First-principles data

V3Cr2Ba5O14 (space group P1) | r2SCAN | maximum local spin moment: 1.870 μB
GaIrV3Te8 (space group R3m) | HSE06 | maximum local spin moment: 1.181 μB
GaNiKF6 (space group P312), spins up-up-down | r2SCAN | maximum local spin moment: 1.778 μB | relative energy E_rel (ferromagnetic start = 0): -0.193 meV per Ni atom
Li2EuGeS4 (space group I-42m), +1.5% biaxial strain in the (100) plane | HSE06 | maximum local spin moment: 6.717 μB
GaIrCaSrO6 (space group Cm), +2% uniaxial strain along [001] | PBEsol | maximum local spin moment: 0.908 μB | strain-induced change in total energy: 2.845 meV/atom | σ_uniaxial (tensile > 0): 4.163 GPa
MnCdSe2 (space group R3m) | PBE0 (remark: not the ground state) | maximum local spin moment: 4.527 μB
CoPbS2 (space group P4/nmm), spins alternating (110) planes | GAM (remark: doubtful) | maximum local spin moment: 1.205 μB
Y3Ni2MnAl3 (space group P-62m), spins up-up-down | r2SCAN | maximum local spin moment: 3.262 μB
AgNiRhCl6 (space group P-31m), on the lattice of KNiRhCl6 | r²SCAN+rVV10 | maximum local spin moment: 1.561 μB
VBiCl6 (space group R-3) | BEEF-vdW | maximum local spin moment: 1.859 μB
TiF3Cl (space group Pm-3m) | LAK | maximum local spin moment: 0.437 μB
MnSeO4 (space group Cmcm), -0.75% biaxial strain in the (001) plane | r2SCAN | maximum local spin moment: 4.556 μB | strain-induced change in total energy: 0.725 meV/atom | average in-plane stress (σxx + σyy)/2 (tensile > 0): -0.963 GPa; vs experimental value: unstrained MnSeO4 (α, NiSO4 type, Cmcm): ordered moment = 4.76 μB (for Mn, 5 K, neutron diffraction)
MnLiTl2H6 (space group P-3m1), at 2 GPa | r2SCAN | maximum local spin moment: 1.680 μB | M_orb for the most magnetic atomic species: -0.018 μB
MnTiO3 (space group R3c), at 7.5 GPa | LDA+U | maximum local spin moment: 4.535 μB; vs experimental value: MnTiO3 (R3c) at ambient pressure: ordered moment = 3.9 μB (for Mn, 2 K, neutron diffraction)
FeBaS2O8 (space group P-3m1), +1.5% uniaxial strain along [0001] | HSE06 | maximum local spin moment: 3.651 μB | strain-induced change in total energy: 0.590 meV/atom | σ_uniaxial (tensile > 0): 0.859 GPa
La2Fe2O3S2 (space group I4/mmm), spins alternating (101) planes | r2SCAN | maximum local spin moment: 3.215 μB; vs experimental value: La2Fe2O3S2 (anti-Sr2MnO2Mn2Sb2 type, tetragonal, I4/mmm): ordered moment = 3.3 μB (for Fe, 1.8 K, neutron powder diffraction)
H4MnO2Cl2 (space group C2/m), +1.5% uniaxial strain along [001] | HSE06 (remark: not the ground state) | maximum local spin moment: 4.594 μB
NiLi4N2 (space group Immm) | r2SCAN (remark: not the ground state; doubtful: two programs disagree under PBEsol) | maximum local spin moment: 1.175 μB
V2ZrTe4 (space group Cm) | LDA | maximum local spin moment: 2.320 μB
GaVF3 (space group Pm-3m), -2% biaxial strain in the (001) plane | r²SCAN0 | maximum local spin moment: 2.399 μB | strain-induced change in total energy: 7.254 meV/atom | average in-plane stress (σxx + σyy)/2 (tensile > 0): -4.365 GPa
Ag2Cr3NbS8 (space group R-3m), spins parallel | r²SCAN-L | maximum local spin moment: 2.914 μB
ReTe2Cl12 (space group P-1) | B1WC | maximum local spin moment: 2.405 μB
Fe2Na2OSe2 (space group I4/mmm), spins 90° spiral | LDA | maximum local spin moment: 2.248 μB; vs experimental value: Fe2Na2OSe2 (I4/mmm): ordered moment = 3 μB (powder, for Fe, 57Fe Mössbauer hyperfine field extrapolated to 0 K)
CrLiS2 (space group C2/m), at 6 GPa | mBJ | maximum local spin moment: 2.667 μB; vs experimental value: CrLiS2 (P-3m1) at ambient pressure: ordered moment = 2.26 μB (powder, for Cr, neutron diffraction)
CrRbSe2O8 (space group P-3), spins parallel | PBEsol+U | maximum local spin moment: 2.443 μB
RuTlCsBr6 (space group P4/nmm) | HSE06 | maximum local spin moment: 1.656 μB
Li2FeAlO4 (space group Pmn21) | rSCAN | maximum local spin moment: 4.022 μB
PdF2-type NiF2 (space group Pa-3), spins up-up-down-down | OFR2 | maximum local spin moment: 1.679 μB | relative energy E_rel (ferromagnetic start = 0): -32.90 meV per Ni atom; vs experimental value: NiF2 (tetragonal, P42/mnm): ordered moment = 2 μB (for Ni, 23 K)
Cu4Ni5Co (space group P4/mmm) | r2SCAN | maximum local spin moment: 1.971 μB
CuSiO3 (space group Pmma), -0.8% biaxial strain in the (001) plane | PBEsol+D3(BJ) (remark: not the ground state) | maximum local spin moment: 0.629 μB
Ni7CuN2 (space group P4/mmm) | HSE06 | maximum local spin moment: 1.035 μB
RuY2LiO6 (space group P2_1/c), on the lattice of LiLa2RuO6 | HSE06 | maximum local spin moment: 2.199 μB